Compound, Symmetry, System, lab value, Theory, Remark, Result
antifluorite Mg2Si, -, +1.2% [001] uniaxial strain, unstrained Mg2Si (Fm-3m): volume = 21.34 Å³/atom (diffraction), LDA, -, volume 20.9 Å³ per atom
ferroelectric LiNbO3, No. 161, 12 GPa, "LiNbO3 (R3c) at ambient pressure: smallest direct gap = 4.0 eV (single crystal, 298 K, direct transition)", revPBE0, -, calculated smallest direct gap 6.106 eV
Pd4Pt4Zr, No. 8, -, -, LDA, doubtful: it includes the strain energy of another functional's geometry, formation energy -0.49 eV per atom
Cd2HgZnSe3S, Pmm2, +1.2% biaxial strain in the (001) plane, -, PET-MAD-S 1.6 (machine-learned potential), without LO-TO splitting, highest zone-center phonon 262 cm⁻¹
NaNbSe2, P63/mmc, -, -, GGA-PBEsol, -, shear modulus (Hill average) 42.82 GPa; Young's modulus (Hill average) 106.2 GPa; elastic constant C11 138.0 GPa; elastic constant C12 40.43 GPa; elastic constant C13 35.95 GPa
Rh9Ta2Zr, No. 164, -, -, r²SCAN, without LO-TO splitting, highest zone-center phonon 253 cm⁻¹
MnNi2Pt, No. 123, -, -, GGA-PBEsol, -, volume 12.1 Å³ per atom
As2In4NSb, No. 156, -, -, PET-MAD-S 1.6 (machine-learned potential), -, volume 26.3 Å³ per atom